{"formula": "(311)-oriented columbite MgNb2O6 surface", "xc": "r2SCAN+rVV10", "γ_surf [J m⁻²]": 1.29}
{"formula": "tetragonal Mg2GeN2", "sg": "#135", "xc": "DFT (r2SCAN)", "E_form [eV/atom]": -0.63}
{"formula": "(211)-oriented tetragonal CdNi2O4 surface", "sg": "#141", "xc": "r2SCAN+U+rVV10", "remark": "may be polar", "γ_surf [J m⁻²]": 1.39}
{"formula": "orthorhombic BaYCuTe3", "sg": "#63", "xc": "DFT (r2SCAN)", "ρ [g/cc]": 5.90, "E_compound − E_competing phases [meV per atom]": -29, "cohesive energy [eV/atom]": 4.29}
{"formula": "cubic ordered Hg0.25Zn0.75Se", "sg": "#215", "xc": "DFT-LDA", "average volume per atom [Å³ per atom]": 23.0}
{"formula": "Hg2Ge2AsP3", "sg": "C2", "xc": "hybrid DFT (HSE06)", "calculated Eg (direct) [eV]": 0.48, "calculated E_gap with SO coupling [eV]": 0.46}
{"formula": "(110)-oriented tetragonal Ga2SiSe surface", "sg": "#122", "xc": "HSE06, as a correction to r2SCAN+rVV10", "remark": "about 0.5 eV less on a face of like energy", "IP_HSE06 [eV]": 5.37, "E_vac − E_CBM (HSE06, most stable face) [eV]": 3.57}
{"formula": "(101)-oriented orthorhombic LuNiGa surface", "sg": "#62", "xc": "the study of adsorption in HSE06 (starting from r2SCAN's structures)", "ΔE_O* (HSE06) [eV]": -1.86, "ΔE_N* (HSE06) [eV]": -1.26, "difference in adsorption energies (N minus O) at the HSE06 level [eV]": 0.604}
{"formula": "tetragonal Zr3Sb", "sg": "#82", "xc": "DFT (r2SCAN)", "mean E_vac for a set of vacancies [eV]": 2.13}
{"formula": "orthorhombic RbBaPO4", "sg": "#62", "xc": "DFT (r2SCAN)", "r2SCAN electronic dielectric constant": 2.83}
{"formula": "orthorhombic CdZn2Te2S", "sg": "#36", "xc": "hybrid DFT (HSE06)", "calculated Eg (direct) [eV]": 2.21}
{"formula": "cubic ordered Ga0.25Al0.75As", "sg": "#215", "xc": "DFT (r2SCAN)", "average volume per atom [Å³ per atom]": 22.9}
{"formula": "triclinic MnFe4In", "sg": "#2", "xc": "DFT (r2SCAN)", "average volume per atom [Å³ per atom]": 13.8}
{"formula": "rhombohedral Sc16W15N48S", "sg": "#146", "xc": "r2SCANh", "average volume per atom [Å³ per atom]": 11.6}
{"formula": "(010)-oriented monoclinic Cu6ZnAl3 surface", "sg": "#11", "xc": "DFT (r2SCAN)", "γ_surf [J m⁻²]": 1.32}
{"formula": "monoclinic CuMnO2", "sg": "#12", "xc": "DFT (r2SCAN)", "maximum atomic magnetic moment μ_max [Bohr magnetons]": 3.26, "magnetization [T]": 0.00, "energy advantage of parallel spin alignment over the best alternative arrangement [meV per magnetic atom]": -49, "expt.": "ordered moment = 3.03 μB (for Mn, 4 K, neutron powder diffraction)"}
{"formula": "monoclinic ordered Si2Te0.5S0.5", "sg": "#13", "case": "treated as non-magnetic", "xc": "r2SCAN+rVV10", "calculated band-gap energy [eV]": 0.00}
{"formula": "tetragonal ScFePd6", "sg": "#123", "xc": "DFT (r2SCAN)", "E_form [eV/atom]": -0.50}
{"formula": "rhombohedral Cr5Al2C3", "sg": "#166", "xc": "DFT (r2SCAN)", "ρ [g/cc]": 5.36, "E_compound − E_competing phases [meV per atom]": 18, "cohesive energy [eV/atom]": 4.83, "density of states at the Fermi energy [per eV per atom]": 0.49}
{"formula": "orthorhombic Cu2GeSeS2", "sg": "#44", "xc": "r2SCAN+rVV10", "shear modulus [GPa]": 34, "tensile modulus [GPa]": 89}
{"formula": "W2Al", "sg": "P-3m1", "case": "(01-11) surface, slab: large", "xc": "BEEF-vdW, on RPBE's structures", "energy of adsorption Ead of hydrogen at the BEEF-vdW level [eV]": -0.57}
{"formula": "(001)-oriented monoclinic La3Pd4Al7 surface", "sg": "#12", "xc": "r2SCAN+rVV10", "electron work function [eV]": 3.82}
{"formula": "cubic Cr3RhN", "sg": "#221", "case": "compare: mixture", "xc": "BEEF-vdW against the same mixture relaxed again", "BEEF-vdW energy relative to the mixture of competing phases [meV per atom]": -30}
{"formula": "(101)-oriented tetragonal CuZnAuSnS4 surface", "sg": "#82", "xc": "r2SCAN+rVV10", "remark": "perhaps lowered by a distortion", "γ_surf [J m⁻²]": 0.50}
{"formula": "monoclinic Sr2GdMoO6", "sg": "#14", "xc": "r2SCAN+U", "shear modulus [GPa]": 65, "tensile modulus [GPa]": 169}
{"formula": "(001)-oriented orthorhombic La2Ni surface", "sg": "#62", "case": "treated as non-magnetic", "xc": "DFT (r2SCAN)", "γ_surf [J m⁻²]": 0.69}
{"formula": "orthorhombic CaAu2Cd5", "sg": "#71", "xc": "DFT (r2SCAN)", "magnetization M [μ_B/atom]": 0.00}
{"formula": "monoclinic Zr2V2C3", "sg": "#12", "case": "He_i center", "xc": "DFT (r2SCAN)", "binding energy of a single interstitial He atom [eV]": -2.42, "ΔV_rel(He_i) [Å^3]": 4.3, "change in total magnetization of the cell upon insertion of one He atom [Bohr magnetons]": 0.00}
{"formula": "tetragonal ordered Ca7Cd0.5Zn0.5O8", "sg": "#99", "xc": "hybrid DFT (HSE06)", "magnetization M [μ_B/atom]": 0.00}
{"formula": "rhombohedral Ba3MoO6", "sg": "#148", "xc": "hybrid DFT (HSE06)", "calculated Eg (direct) [eV]": 3.80}
{"formula": "trigonal Mg2Ga2Se2S3", "sg": "#164", "case": "start: r²SCAN", "xc": "GW (G0W0 from r2SCAN)", "calculated band-gap energy [eV]": 3.09}
{"formula": "hexagonal LaNbGe3", "sg": "#194", "xc": "r2SCAN+rVV10", "average volume per atom [Å³ per atom]": 20.6}